Calculated properties

r²SCAN gives substitutional Cd on the Bi site (next to 1 Bi and 3 Pd) in rhombohedral PtPd<sub>3</sub>Bi<sub>8</sub> (R-3) (1 of 16 replaced) a substitution energy of 0.37 eV.
PET-OMat-S (machine-learned potential) gives Cl substituting for Te (next to 1 Pt and 2 V) in a sheet of PtV2Te6 (1 in 18) a substitution energy of -0.95 eV.
HSE gives InAl4As3Sb2 (Cm) a volume of 26.3 Å³/atom.
HSE gives rhombohedral KTiS<sub>2</sub> (R3m) (remark: doubtful: it includes the strain energy of another functional's geometry) a formation energy of -1.43 eV/atom.
GGA-PBEsol predicts that the rhombohedral Fe<sub>2</sub>Ir<sub>3</sub> (10-11) surface (R-3m) (slab thickness = 4.6 Å) has a work function of 5.01 eV.
PET-OMat-S (machine-learned potential) gives substitutional Ag on the Pt site (site 1 of 2) in tetragonal FePt<sub>3</sub> (P4/mmm) (1 of 24 replaced) a substitution energy of 0.72 eV.
SG4 gives the monoclinic NbW<sub>4</sub>Mo (100) surface (C2/m) (slab thickness = 3.9 Å) a work function of 4.26 eV.
HSE gives monoclinic MnPd<sub>5</sub> (C2/m) (remark: not the ground state) a net magnetic moment of 0.99 μB/atom.
SCAN+rVV10 gives Ti substituting for Se in TeSeO4 (Cc) (1 in 4) a substitution energy of -7.15 eV.
r2SCAN+SOC predicts that the cubic PdSbF<sub>6</sub> (001) surface (Fm-3m) (slab thickness = 8.3 Å) has a surface energy of 0.11 J/m2.
optB88-vdW gives substitutional Bi on the S site in 1T-TiS<sub>2</sub> (1 of 18 replaced) a computed gap between filled and empty levels of 0.000 eV.
GGA-PBEsol gives substitutional Ga on the Ge site in trigonal Ca<sub>3</sub>PdAl<sub>3</sub>Ge<sub>2</sub> (P31m) (1 of 6 replaced) a density of states within about 0.4 eV of the Fermi level of 0.412 states/eV per atom.
HSE gives orthorhombic BaInP (Pnma) a density of states within about 0.4 eV of the Fermi level of 0.126 states/eV per atom.
SOGGA gives the (001) surface of Sc8Ta (I4/mmm) (4.5 Å film) (remark: doubtful: it includes the strain energy of another functional's geometry) a surface energy of 1.27 J/m2.
LDA gives the tetragonal NbMo<sub>8</sub> (110) surface (I4/mmm) (slab thickness = 13.3 Å) a work function of 4.43 eV.
r²SCAN gives the tetragonal PtZn<sub>3</sub> (100) surface (I4/mmm) (slab thickness = 3.8 Å) (remark: doubtful) a density of states within about 0.2 eV of the Fermi level of 0.424 states/eV per atom.
vdW-DF-cx gives Pb substituting for In in AgCd2InS4 (I-42m) (1 in 5) (remark: doubtful: the moment doesn't fit the electron count, so bands are partly filled on this k-mesh) a net spin moment of the cell of 0.749 μB and a largest spin moment on one atom of 0.086 μB.
LAK predicts that substitutional Y on the Ca site in perovskite RbCaH<sub>3</sub> (1 of 8 replaced) has a computed widest gap near the Fermi level of 3.606 eV and a computed gap between filled and empty levels of 0.000 eV.
N12 predicts that orthorhombic CuGeO3 (Pmma) (remark: not the ground state) has a largest spin moment on one atom of 0.591 μB.
HSE12s predicts that CdHgTe2 (P3m1) has a computed widest gap near the Fermi level of 0.671 eV and a computed gap between filled and empty levels of 0.671 eV.
vdW-DF-cx gives Sb substituting for Sn in K2TaSnO6 (Fm-3m) (1 in 4) (remark: doubtful: it includes the strain energy of another functional's geometry) a substitution energy of -0.32 eV.
TM predicts that monoclinic Ti<sub>2</sub>Nb<sub>4</sub>Ni<sub>9</sub> (Cm) (remark: doubtful: it includes the strain energy of another functional's geometry) has an energy of mixing from Ti2Ni3 and Nb2Ni3 in the C2/m structure of 1.389 meV/atom.
GGA-PBEsol gives tetragonal Hf<sub>2</sub>Pt<sub>2</sub>GaBi (I-42d) a formation energy of -0.81 eV/atom.
r2SCAN+D3(BJ) predicts that rhombohedral AgInSe<sub>2</sub> (R3m) has a volume of 27.8 Å³/atom. Experiment gives AgInSe2 (I-42d) a volume of 27.27 Å³/atom (diffraction).
PBEsol+D3(BJ) predicts that the tetragonal In<sub>2</sub>TeS<sub>4</sub> (100) surface (I4/m) (slab thickness = 14.5 Å) (remark: doubtful: it includes the strain energy of another functional's geometry) has a surface energy of 0.48 J/m2.
r2SCAN+SOC gives substitutional Ca on the La site in anti-ThCr2Si2-type La<sub>2</sub>BiO<sub>2</sub> (1 of 10 replaced) (remark: doubtful: it includes the strain energy of another functional's geometry) a substitution energy of 1.36 eV.
r²SCAN gives Ag substituting for Mg in MgPt2Al (I4/mmm) (1 in 8) a lattice constant a of 4.086 Å, a lattice constant c of 7.094 Å, a mean distance from the doped site to its 12 nearest neighbours of 2.789 Å and a change in volume per atom of 0.311 %.
GGA-PBEsol predicts that substitutional Y on the Tm site in cubic Laves phase TmAl<sub>2</sub> (1 of 8 replaced) has a lattice constant a of 7.785 Å, a mean distance from the doped site to its 16 nearest neighbours of 3.264 Å and a change in volume per atom of 0.137 %.
SG4 gives substitutional Sc on the Ta site (14-fold site) in tetragonal Ta<sub>8</sub>V (I4/mmm) (1 of 24 replaced) a density of states within about 0.4 eV of the Fermi level of 1.399 states/eV per atom.
HSE predicts that the monoclinic Cd<sub>4</sub>HgS<sub>4</sub>Se (010) surface (Cm) (slab thickness = 8.3 Å) has an ionization energy of 6.41 eV.
vdW-DF gives the tetragonal Hf<sub>2</sub>PdCu<sub>2</sub> (100) surface (P4/mbm) (slab thickness = 13.6 Å) (remark: doubtful: it includes the strain energy of another functional's geometry) a surface energy of 1.78 J/m2.
r²SCAN predicts that the monoclinic Ba<sub>2</sub>Zr<sub>3</sub>O<sub>8</sub> (110) surface (C2/m) (slab thickness = 11.5 Å) has a computed band gap of 4.16 eV.